Computed values

Formula; Symmetry; Case; Theory; Result; expt.
monoclinic MoTe₂; -; -; PBE+D3(BJ); "unit cell dimension a 6.335 Å; b-axis length 3.470 Å; length of lattice vector c 13.29 Å; ρ 8.004 g/cc; average distance from each atom to its closest neighbor 2.729 Å; lattice parameter β (conventional cell) 94.02 degrees"; a = 6.335, b = 3.471, c = 13.853 Å (monoclinic 1T', powder, 300 K, X-ray pair distribution function refinement, on the paper's own axes), density 7.67 g/cm³ (β, monoclinic)
GeSi₄C₅; I-4; Ga_Ge defect, 1 in 4; DFT-PBEsol; "unit cell dimension a 6.980 Å; length of lattice vector c 4.413 Å; per-atom volume change ΔV/V_0 0.353 %"; -